{"formula": "(110) CoPdNi surface", "sg": "I4mm, No. 107", "case": "d_slab = 9.2 Å", "xc": "DFT (PBEsol)", "work function φ [eV]": 5.0}
{"formula": "PtTe2", "sg": "P-3m1", "case": "(11-20) surface, 8.1 Å film", "xc": "DFT (PBEsol)", "work function φ [eV]": 4.8, "lab value": "PtTe2 (1T, P-3m1): work function = 4.65 eV (single crystal, (001) face, ultraviolet photoelectron spectroscopy)"}